Simulation summary

According to PBE, In2AuSn [P3m1] (on the lattice of In2CuSn) has a density of states within about 0.2 eV of the Fermi level of 0.415 states/eV per atom.
According to rVV10, Cu2Bi2PNCl2 [R3m] (at 1.5 GPa) has a density of states within about 0.2 eV of the Fermi level of 0.654 states/eV per atom.
According to LDA (VWN), TaRu3 [Pm-3m] has a density of states within about 0.2 eV of the Fermi level of 1.127 states/eV per atom and a mean Fermi velocity of 4.796 10⁵ m/s.
At the optB88-vdW level, HfTa2CN2 [P3m1] shows a density of states within about 0.2 eV of the Fermi level of 0.369 states/eV per atom.
At the PBEsol level, Cd3Al2Ge3C2 [P-6m2] (at 3 GPa) shows a density of states within about 0.2 eV of the Fermi level of 0.420 states/eV per atom.
According to LDA, NbTaB2 [P4/mmm] (on the lattice of NbTaC2) has a density of states within about 0.2 eV of the Fermi level of 0.194 states/eV per atom and a mean Fermi velocity of 5.866 10⁵ m/s.
According to WC, Sr2ZrRuO6 [I4/m] has a density of states within about 0.2 eV of the Fermi level of 0.258 states/eV per atom, a spin polarisation near the Fermi level of -94.69 % and a largest spin moment on one atom of 1.227 μB.
At the LDA level, cubic TiC shows a density of states within about 0.2 eV of the Fermi level of 0.146 states/eV per atom, a shear modulus (Hill average) of 203.4 GPa, a Young's modulus (Hill average) of 494.9 GPa, an elastic constant C11 of 601.5 GPa, an elastic constant C12 of 135.9 GPa and an elastic constant C44 of 185.8 GPa. Experiment gives TiC (Fm-3m) a shear modulus of 182 GPa (cubic, polycrystal, 293 K, isotropic average from single-crystal data), a Young's modulus of 430 GPa (rocksalt), a C11 of 514.5 GPa, a C12 of 113 GPa (cubic, single crystal, 298 K) and a C44 of 178 GPa (single crystal, 298 K).
At the PBEsol level, HfMo3N4 [P2/m] shows a density of states within about 0.2 eV of the Fermi level of 0.447 states/eV per atom.
According to PBE, FePtB2 [Amm2] (on the lattice of FeNiB2) has a density of states within about 0.2 eV of the Fermi level of 0.437 states/eV per atom, a mean Fermi velocity of 3.347 10⁵ m/s, a spin polarisation near the Fermi level of -17.28 % and a largest spin moment on one atom of 0.824 μB.
According to PBE, Sr2NbTiO6 [P4/mmm] has a density of states within about 0.2 eV of the Fermi level of 0.183 states/eV per atom.
According to optB86b-vdW, theta-Al2Cu (+3% biaxial strain in the (001) plane) (remark: doubtful: the k-mesh, or the interpolation on it, may be too coarse) has a density of states within about 0.2 eV of the Fermi level of 0.322 states/eV per atom.
At the WC level, β-Co shows a density of states within about 0.2 eV of the Fermi level of 1.119 states/eV per atom, a mean Fermi velocity of 3.886 10⁵ m/s, a spin polarisation near the Fermi level of -73.26 % and a largest spin moment on one atom of 1.730 μB. In experiments on Co (cubic close-packed (fcc), nanocrystalline, Fm-3m), the ordered moment is 1.8 μB (film, 21.6 nm, for Co, 300 K, SQUID magnetometry).
According to PBE, FeNiB [Ima2] has a density of states within about 0.2 eV of the Fermi level of 0.778 states/eV per atom, a spin polarisation near the Fermi level of -34.37 % and a largest spin moment on one atom of 1.899 μB.
At the PBEsol level, Fe5Ni3 [C2] shows a density of states within about 0.2 eV of the Fermi level of 0.837 states/eV per atom, a spin polarisation near the Fermi level of -29.78 % and a largest spin moment on one atom of 2.540 μB.
According to PBE, Ga4Bi3P [P-43m] (remark: doubtful) has a density of states within about 0.2 eV of the Fermi level of 0.097 states/eV per atom.